First-principles data

Task: estimate the r2SCAN+rVV10 result for tetragonal In₇AlAs₈ in P-42m.
Answer: bulk modulus 62 GPa

Task: estimate the r²SCAN result for a (110)-oriented surface of cubic KBaHfWO₆ in F-43m.
Answer: work function 3.30 eV

Task: estimate the r²SCAN result for rhombohedral ZnBeSiO₄ in R3.
Answer: formation energy -2.64 eV/atom

Task: estimate the r²SCAN result for triclinic Mo₄O₇ in P-1.
Answer: net magnetic moment 0.00 μB/atom

Q: What does r2SCAN+rVV10 give for rutile germania in P4₂/mnm?
A: The electrons' distance to the next band at their edge is 4.11 eV, the holes' least distance to the next band, among the states near their edge is 0.73 eV, the hole mass in the lightest direction is 1.22 mₑ, the hole mass in the heaviest direction is 1.84 mₑ, the distance from the holes' edge to the other spin's is 0.00 eV and the holes' distance to the next band at their edge is 0.82 eV.

Q: What does r2SCAN+rVV10 give for the (011) surface of Sc4GeS2 in Cmcm?
A: The work function is 2.89 eV.

Task: estimate the r2SCAN+rVV10 result for triclinic Cs₇GeAs₇S₁₅ in P1.
Answer: bulk modulus 13 GPa

Q: What does r2SCAN+D4 give for a (213)-oriented surface of tetragonal YCuI₄ in P4/nbm?
A: The surface energy is 0.12 J/m2.

Experiment gives TlInTe2 (I4/mcm) a band gap of 0.86 eV (indirect).
Q: What does HSE06 give for tetragonal TlInTe2 in I4/mcm?
A: The calculated band gap is 1.15 eV.

Q: What does r2SCAN+rVV10 give for orthorhombic LiAl₅As₄S₂ in Pmc2₁?
A: The net magnetic moment is 0.00 μB/atom.

Q: What does r2SCAN+rVV10 give for Li2TlCa4InO8 in I4mm?
A: The formation energy is -2.42 eV/atom.

Task: estimate the r²SCAN result for Rb3B4C32 in P2/m.
Answer: net magnetic moment 0.00 μB/atom

Q: What does r²SCAN give for cubic BaPdSe in P2₁3?
A: The shear modulus is 8 GPa and the Young's modulus is 22 GPa.

Task: estimate the r²SCAN result for trigonal RbBa₃V₂ReO₁₂ in P-3m1.
Answer: shear modulus 14 GPa and Young's modulus 39 GPa

Q: What does r²SCAN give for FeCo4ZnSi2 in P4/mmm?
A: The net magnetic moment is 0.78 μB/atom.

Q: What does r2SCAN+rVV10 give for orthorhombic lithium tetrasilicate (Li₂Si₄O₉) in Ccc2?
A: The formation energy is -2.93 eV/atom.

Task: estimate the r²SCAN result for tetragonal Ba₂Sc₈Mg₃Ir₅ in I4/mmm.
Answer: formation energy -0.60 eV/atom

Q: What does r²SCAN give for a (01-12)-oriented surface of rhombohedral TlLuF₆ in R-3 (remark: may be polar)?
A: The surface energy is 1.15 J/m2.

Task: estimate the r2SCAN+rVV10 result for Nb4Pb2C3 in P-3m1.
Answer: volume 16.1 Å³/atom

Task: estimate the r²SCAN result for orthorhombic Ti₇Tl₂Ga₂B₈ in Pmn2₁.
Answer: net magnetic moment 0.00 μB/atom

Q: What does r²SCAN give for tetragonal Mn₂Pt₅Cd₃ in P4/mmm?
A: The density is 14.68 g/cm³, the energy above competing phases is 0 meV/atom, the cohesive energy is 4.35 eV/atom and the states at Fermi level is 0.24 per eV per atom.

Q: What does r2SCAN+rVV10 give for tetragonal Sc₂Pt₂SnTe in P-4m2?
A: The calculated band gap is 0.38 eV.

Q: What does r²SCAN give for monoclinic Sc₁₅Hf₆Hg₄Cd₂B₃₆ in C2/m?
A: The density is 7.15 g/cm³, the energy above competing phases is 29 meV/atom, the cohesive energy is 6.02 eV/atom and the states at Fermi level is 0.30 per eV per atom.

Task: estimate the LDA result for orthorhombic Pt₂CuHg₂ in Cmmm.
Answer: volume 16.1 Å³/atom

Task: estimate the r2SCAN+U+rVV10 result for rhombohedral CoCr₃Cl₁₂ in R-3.
Answer: barrier to sliding 0.93 meV/Å²

Task: estimate the PBEsol result for a (001)-oriented surface of tetragonal Ni₄Ga₃Sn₂ in I4/mmm (no spin).
Answer: surface energy 0.18 J/m2

Q: What does r²SCAN give for the (10-2) surface of ReIrSi2 in P21?
A: The surface energy is 2.12 J/m2.

Task: estimate the r2SCAN+rVV10 result for CaMg4Se4S in I4/m.
Answer: formation energy -1.66 eV/atom

Task: estimate the r²SCAN result for trigonal Sr₂Hf₆N₉ in P-31m.
Answer: density 9.66 g/cm³, energy above competing phases -3 meV/atom, cohesive energy 6.82 eV/atom and states at Fermi level 0.16 per eV per atom

As measured, TiSb (P63/mmc) has a volume of 22.91 Å³/atom (diffraction).
Q: What does r²SCAN give for NiAs-type TiSb in P63/mmc (no spin)?
A: The volume is 22.0 Å³/atom.

Q: What does r2SCAN+rVV10 give for LiBi4S7 in Cm?
A: The volume is 23.8 Å³/atom.

Task: estimate the r²SCAN result for a (001)-oriented surface of orthorhombic TiPd₄In₃ in Pmmn (slab: large).
Answer: adsorption energy of O by r2SCAN 1.23 eV, adsorption energy of CO by r2SCAN -0.62 eV and adsorption energy of O less that of CO by r2SCAN 1.85 eV